Simulation summary

r2SCAN meta-GGA predicts that Na2BaCd4 (I4/mmm) has a density of 5.43 g/cm³, an energy above competing phases of -3 meV/atom, a cohesive energy of 1.44 eV/atom and a states at Fermi level of 0.42 per eV per atom.

r2SCAN meta-GGA gives La2TiNbO3N3 (010) (Pm) (remark: may be polar) a surface energy of 1.55 J/m².

HSE06 hybrid DFT gives Cu2Ga4Te7 (C2) a formation energy of -0.43 eV per atom.

r2SCAN meta-GGA predicts that W2IrB2 (Immm) has a density of 17.09 g/cm³, an energy above competing phases of 56 meV/atom, a cohesive energy of 7.41 eV/atom and a states at Fermi level of 0.36 per eV per atom.

r2SCANh predicts that herzenbergite (tin monosulfide) (NM calculation) has a formation energy of -0.39 eV per atom. As measured, SnS (Pnma) has a formation enthalpy of -100 kJ/mol (298 K).

r2SCAN meta-GGA gives RbBa2HfO4F (I4/mcm) a formation energy of -3.18 eV per atom.

r2SCAN+rVV10 predicts that SiPOF5 (P21/m) has a formation energy of -2.87 eV per atom.

PBE0 gives hafnium titanate (I41/amd) a formation energy of -3.34 eV per atom. As measured, HfTiO4 (orthorhombic alpha-PbO2 type, disordered, Pbcn) has a formation enthalpy of -2034 kJ/mol (powder, 298 K, oxide-melt solution calorimetry with tabulated oxide enthalpies).

r2SCAN meta-GGA gives GaAl4Sb5 (I-4) a density of 4.45 g/cm³, an energy above competing phases of 2 meV/atom and a cohesive energy of 3.25 eV/atom.

r2SCAN meta-GGA gives Ti3Ta3N7 (R3) a ratio of the second-greatest to the greatest of the three principal plasma energies of 0.82, a share of sunlight that a flat surface absorbs of 36 %, a transmittance of daylight through a film 10 nm thick of 43 %, a plasmonic quality −ε1/ε2 at 633 nm of 1.06, a reflectance at 633 nm of 70 % and a contrast of the reflectance between polarisations at 633 nm of 5 points.

HSE06 hybrid DFT predicts that NaAu (P63/mmc) has a theoretical band gap of 0.00 eV.

r2SCAN meta-GGA gives L12 scandium trialuminide (Pm-3m) a bulk modulus of 94 GPa. Experimentally, ScAl3 (Pm-3m) has a bulk modulus of 91.5 GPa (L12 ordered cubic, 298 K).

r2SCAN+U+rVV10 gives CuSeCl5 (C2) a volume of 23.6 Å³ per atom.

Boltzmann equation in PET-MAD, on a structure that the potential relaxed and DFT didn't gives AgAuAs2Te2 (P21/c) (temperature: 300) a mean lattice thermal conductivity at 300 K by the Boltzmann equation in a learned potential of 0.93 W/(m K), a lattice thermal conductivity in its best direction at 300 K by the Boltzmann equation in a learned potential of 1.27 W/(m K), a lattice thermal conductivity in its worst direction at 300 K by the Boltzmann equation in a learned potential of 0.57 W/(m K), a ratio of the best direction's lattice thermal conductivity to the worst's at 300 K by the Boltzmann equation in a learned potential of 2.22, a mean lattice thermal conductivity with one isotope of each element at 300 K by the Boltzmann equation in a learned potential of 0.93 W/(m K) and a mean width of the phonons, as a share of their frequency, at 300 K by the Boltzmann equation in a learned potential of 2.15 %.

r2SCAN meta-GGA predicts that Sc2Si4O11 (C2) has a formation energy of -3.26 eV per atom.

DD-r2SCANH with spin-orbit coupling predicts that CaMg2Sb2 (Fdd2) has a theoretical band gap of 1.18 eV.

r2SCAN+rVV10 gives Nb2Fe2SnTe (P-4m2) a magnetic moment of 0.00 μB per atom.

HSE06 hybrid DFT gives BaPbV2O7 (Cc) a theoretical band gap of 4.30 eV.

r2SCAN+rVV10 predicts that Sc2Zr2O (Fd-3m) has a bulk modulus of 97 GPa.

r2SCAN meta-GGA predicts that Ba5Nb3O11 (P4/mmm) has a formation energy of -3.04 eV per atom.

G0W0@r2SCAN gives tetragonal germanium phosphide a lifetime of electrons at 2 eV by G0W0 of 19.8 fs, an inelastic mean free path of electrons at 2 eV by G0W0 of 16.4 nm, an inelastic mean free path of electrons at 5 eV by G0W0 of 3.6 nm, a lifetime of holes at 2 eV by G0W0 of 14.9 fs and an inelastic mean free path of holes at 2 eV by G0W0 of 12.9 nm.

r2SCAN meta-GGA gives ZnGa2SnP4 (P-42m) a shear modulus of 50 GPa and a Young's modulus of 125 GPa.

Boltzmann equation in PET-MAD, on a structure that the potential relaxed and DFT didn't gives MgNb2O4 (Pnnm) (temperature: 300) a share of the lattice thermal conductivity that is tunnelling between modes at 300 K by the Boltzmann equation in a learned potential of 0.66 %, a share of the heat-carrying phonons' scattering that is by four-phonon collisions at 300 K by the Boltzmann equation in a learned potential of 2.9 %, a free path beyond which half of the heat is carried at 300 K by the Boltzmann equation in a learned potential of 41.3 nm, a lattice thermal conductivity along a at 300 K by the Boltzmann equation in a learned potential of 31.85 W/(m K), a lattice thermal conductivity along b at 300 K by the Boltzmann equation in a learned potential of 9.00 W/(m K) and a lattice thermal conductivity along c at 300 K by the Boltzmann equation in a learned potential of 41.90 W/(m K).

r2SCAN meta-GGA gives Sr2As (R-3m) (spin-orbit: if heavy) a resistivity at 300 K of a square wire 8 nm wide in r2SCAN, with any correction for spin-orbit coupling of 81.5 μΩ cm.

Boltzmann equation in PET-MAD, on a structure that the potential relaxed and DFT didn't predicts that ScAlTiO5 (Pnma) (temperature: 300) has a share of the lattice thermal conductivity that is tunnelling between modes at 300 K by the Boltzmann equation in a learned potential of 11.00 %, a share of the heat-carrying phonons' scattering that is by four-phonon collisions at 300 K by the Boltzmann equation in a learned potential of 7.0 %, a free path beyond which half of the heat is carried at 300 K by the Boltzmann equation in a learned potential of 38.2 nm, a lattice thermal conductivity along a at 300 K by the Boltzmann equation in a learned potential of 7.54 W/(m K), a lattice thermal conductivity along b at 300 K by the Boltzmann equation in a learned potential of 9.60 W/(m K) and a lattice thermal conductivity along c at 300 K by the Boltzmann equation in a learned potential of 7.38 W/(m K).

DFT (PBEsol) gives W9O22N2 (Cmmm) a shear modulus of 99 GPa and a Young's modulus of 260 GPa.

r2SCAN meta-GGA predicts that ZnBe3Se4 (P63mc) has a magnetic moment of 0.00 μB per atom.

r2SCAN+rVV10 predicts that Rb2BeI4 (P21/m) has a volume of 40.2 Å³ per atom.

r2SCAN meta-GGA gives LiPtIn2 (Fm-3m) a density of 10.24 g/cm³, an energy above competing phases of 21 meV/atom, a cohesive energy of 3.61 eV/atom and a states at Fermi level of 0.23 per eV per atom.

HSE06 hybrid DFT predicts that HgVO3 (P-1) (carriers: holes) has a hole mass in HSE06, in the lightest direction of 0.37 mₑ, a hole mass in HSE06, in the heaviest direction of 25.09 mₑ, an assured density-of-states mass of the holes in HSE06 of 1.85 mₑ, a complexity factor of the holes in HSE06 of 3.2, an assured complexity factor of the holes in HSE06 of 2.9 and a least vertical distance from the holes' band to the next, near its edge, in HSE06 of 1.16 eV.

r2SCAN meta-GGA gives 4H-AlN (P63mc) a formation energy of -1.62 eV per atom. In experiments on AlN (hexagonal, P63mc), the formation enthalpy is -75.6 kcal/mol (298 K).

r2SCAN meta-GGA gives tantalum monoboride (I41/amd) a magnetic moment of 0.00 μB per atom.